First-principles data

Compound & Symmetry & Method & Cell volume per atom [A^3/atom] & experiment \\
\hline
Ba$_{4}$SrCdBi$_{4}$ & I222, #23 & PBEsol & 41.1 & - \\
NaOs$_{2}$Cl$_{6}$ & C2/m, #12 & r2SCAN & 22.2 & - \\
MnUO$_{4}$ & Cmmm, #65 & r²SCAN+U & 13.1 & MnUO4 (Imma): volume 13.06 Å³/atom (diffraction) \\
La$_{2}$GaGe$_{2}$ & Cmcm, #63 & r2SCAN & 25.0 & - \\
Cs2SnF6 & Fm-3m & r2SCAN & 21.4 & - \\
CrSiP2N6 & C2/c & r2SCAN & 9.5 & - \\
La$_{2}$I$_{2}$Br & C2/m, #12 & r²SCAN+D4 & 38.4 & - \\
PdAl$_{2}$ & Fm-3m, #225 & r2SCAN & 17.1 & - \\
Li$_{8}$GdAg & P4/mmm, #123 & r2SCAN & 21.3 & - \\
FeCoRuP & P4/nmm, #129 & r2SCAN & 11.9 & - \\
BaHgIn & Imm2 & r2SCAN & 32.1 & - \\
tetragonal DyNi2Si2 & No. 139 & PBE & 15.0 & - \\